Computed values

compound & space group & system & method & remark & ionization energy [eV] & measured \\
\hline
In$_2$GaSe$_2$S & - & freestanding sheet & GGA-PBEsol & doubtful & 5.95 & - \\
GeSi$_3$(11$\bar{2}$0) & No. 160 & 7.8 Å film, hydrogen-capped & GGA-PBE & - & 4.69 & - \\
AlSb(110) & No. 216 & 8.7 Å film & GGA-PBE & - & 4.69 & ionisation energy 5.22 eV ((110) face) \\
ScInN$_2$(110) & No. 123 & 11.4 Å film & r²SCAN & - & 3.86 & - \\